First-principles data

## Ag3Au3Hf4Pd2 (space group I4mm)
optPBE-vdW results
atomic volume: 18.4 Å3/atom

## InSSb (space group C2/m)
LDA results
atomic volume: 27.6 Å3/atom

## PPd3Pt (space group C2/m)
PET-MAD-S 1.6 (machine-learned potential) results
atomic volume: 15.2 Å3/atom

## BeCuSeTe (space group Cc)
PET-MAD-S 1.6 (machine-learned potential) results
atomic volume: 21.2 Å3/atom

## wurtzite-stannite Ag2HgSe4Sn
SevenNet-0 (machine-learned potential) results
atomic volume: 29.2 Å3/atom
experiment: volume 27.13 Å³/atom (diffraction)

## ClLaO4Sb2 (space group P4/mmm)
HSE06 results
atomic volume: 16.6 Å3/atom

## MgPt2Y (space group P4/mmm)
PBEsol results
atomic volume: 18.1 Å3/atom

## PbSnTe2 (space group C2/m)
PBEsol results
atomic volume: 32.3 Å3/atom

## Ag2Br4Hg (space group I-42m)
HSE06 results
atomic volume: 34.4 Å3/atom

## AsBrS (space group P21/m)
r2SCAN+D3(BJ) results
atomic volume: 25.5 Å3/atom

## Fr2ScAgCl6 (space group Fm-3m)
PET-MAD-S 1.6+D3(BJ) (machine-learned potential) results
atomic volume: 28.4 Å3/atom

## Fe7Pt6 (space group R-3m)
PET-OMat-S (machine-learned potential) results
atomic volume: 12.7 Å3/atom

## ordered Mn3Si0.25Ge0.75 (space group Pm-3m)
PBEsol results
remark: doubtful
atomic volume: 11.2 Å3/atom

## AlGa2InP4 (space group P-42m)
MACE-MPA-0 (machine-learned potential) results
atomic volume: 22.3 Å3/atom

## Br2CaHg (space group R-3m)
LDA results
remark: doubtful: it relaxed to a cell whose proportions differ from the given one's by over 8%
atomic volume: 36.2 Å3/atom

## Ba6InMg2 (space group Fmmm)
PET-MAD-S 1.6 (machine-learned potential) results
atomic volume: 48.6 Å3/atom